Calculated properties

[hybrid DFT (HSE06)] monoclinic Hg2SO4 [P2/c]: formation energy from the elements = -1.01 eV per atom; vs measured: formation enthalpy -740 kJ/mol (298.15 K, CODATA evaluation of measurements)
[SCAN] P-phase NaNbO3: lattice constant a = 5.484 Å, lattice parameter b = 5.566 Å, unit-cell parameter c = 15.401 Å; vs measured: a = 3.915 Å (perovskite, on the paper's own axes)